[PBE] AlCoIrW (#99): volume = 13.4 Å³/atom
[PBE] TiHfSn₂O₆ (#38): volume = 13.8 Å³/atom
[PBEsol] Cu₂AgRh (#25): volume = 13.4 Å³/atom
[PBE] Co₆V₂P₃ (#59): volume = 11.1 Å³/atom
[rev-vdW-DF2] rock-salt CdS: volume = 20.4 Å³/atom; vs expt.: CdS (F-43m): volume 24.81 Å³/atom (diffraction)
[PET-OMat-S (machine-learned potential)] Cd₃SrF₈ (#221), at 6 GPa: volume = 13.7 Å³/atom
[PBEsol] SnC₈Si (#1): volume = 8.1 Å³/atom
[PBE+D3(BJ)] PtAs₂ (#164): volume = 18.1 Å³/atom; vs expt.: PtAs2 (Pa-3): volume 17.70 Å³/atom (diffraction)
[WC] AlBiO₃ (#25), at 12 GPa: volume = 11.0 Å³/atom
[LDA] In₂PAs (#156): volume = 25.8 Å³/atom
[PET-OMAD-S (machine-learned potential)] Ga3P2Bi (I-4m2): volume = 23.4 Å³/atom
[r2SCAN] Heusler GaNi₂Ti (#225): volume = 12.4 Å³/atom; vs expt.: volume 12.71 Å³/atom (diffraction)